According to DFT (PBEsol), In2SbBi (space group R3m) (+1.6% biaxial strain in the (0001) plane) has a volume per atom of 37 Å3/atom.

According to DFT-LDA, InGaPAs (space group No. 25) has a volume per atom of 23 Å3/atom.

According to PET-OMAD-S (machine-learned potential), TiSiC2 (space group R3m) has a volume per atom of 12 Å3/atom.

According to r2SCAN meta-GGA, FeSi-type OsSi (space group P213) (-1% biaxial strain in the (111) plane) has a volume per atom of 13 Å3/atom. In experiments on unstrained OsSi (P213), the volume is 13.22 Å³/atom (diffraction).

According to PET-OMat-S (machine-learned potential), TaNbP2 (space group No. 174) has a volume per atom of 18 Å3/atom.

At the PET-OMat-S (machine-learned potential) level, anatase-type SnO2 (+1.2% biaxial strain in the (001) plane) shows a volume per atom of 14 Å3/atom. When unstrained SnO2 (P42/mnm) is measured, the volume is 11.92 Å³/atom (diffraction).

According to r2SCAN meta-GGA, AlSb (space group F-43m) (+3% biaxial strain in the (111) plane) has a volume per atom of 31 Å3/atom. As measured, unstrained AlSb (F-43m) has a volume of 28.86 Å³/atom (diffraction).

At the DFT (PBE) level, Y10Ge3Si3 (space group No. 189) shows a volume per atom of 25 Å3/atom.

According to PBE+D3(BJ), InGa2AlAs4 (space group No. 115) (-3.6% uniaxial strain along [100]) has a volume per atom of 24 Å3/atom.

At the PET-OMAD-S (machine-learned potential) level, β-Si3N4 shows a volume per atom of 10 Å3/atom. Experiment gives it a volume of 10.39 Å³/atom (150 K, diffraction).

At the MACE-MPA-0 (machine-learned potential) level, BaMnPAs (space group No. 139) shows a volume per atom of 22 Å3/atom.

At the MACE-MPA-0 (machine-learned potential) level, BaPbHf2O6 (space group No. 123) (-3% biaxial strain in the (001) plane) shows a volume per atom of 14 Å3/atom.

According to DFT (PBE), CuO2 (space group Fd-3m) (at 2 GPa) has a volume per atom of 11 Å3/atom. Experiment gives CuO2 (Fmmm) at ambient pressure a volume of 18.93 Å³/atom (diffraction).

According to EAM (force field), FeCo6Pt7 (space group No. 123) has a volume per atom of 13 Å3/atom.

According to PBE+D3, CdZnS2 (space group No. 115) (-1% biaxial strain in the (110) plane) has a volume per atom of 22 Å3/atom.

At the DFT (PBEsol) level, CrZrHfN3 (space group No. 156) shows a volume per atom of 10 Å3/atom.